Computed values

(101)-oriented tetragonal HfO2 surface, 11.9 Å thick layer / DFT (LDA) / calculated Eg (direct) 4.292 eV; vs experiment: bulk HfO2 (monoclinic, P21/c): smallest direct gap 5.61 eV (powder, 300 K, diffuse reflectance)
FePt2Ni3 (P4/mmm) / DFT-PBEsol (remark: doubtful) / Poisson's ratio from the Hill-averaged bulk and shear moduli 0.323
(100)-oriented LaAuAl3 surface (I4mm, no. 107), 4.4 Å thick layer / DFT-PBEsol / avg. NN distance rNN 2.702 Å / distance between the top and bottom atomic planes of the slab 2.356 Å / minimum distance between any two atoms 2.566 Å
SnGeSi (C2, no. 5) / MS2 / DOS near EF (about ±0.4 eV) 0.084 states/eV per atom
NbSi2, (0001) film, about 9 Å thick, with Ta for the outermost Nb / DFT-r2SCAN / work function 4.14 eV
Al2SbP (P-4m2, no. 115) / DFT-PBE (remark: doubtful: it includes the strain energy of another functional's geometry) / mixing enthalpy with respect to F-43m AlSb and F-43m AlP 74.07 meV atom⁻¹
CdCuAl4O8 (F-43m, no. 216) / DFT (LDA) (remark: doubtful) / DOS near EF (about ±0.4 eV) 0.225 states/eV per atom / spin polarization near the Fermi level -93.03 %
hexagonal Na3P (P63/mmc, no. 194), Ge-on-P substitution (Ge_P), 1 out of 6 / DFT-PBEsol / M_tot per cell 1 μB / largest on-site spin moment 0.116 μB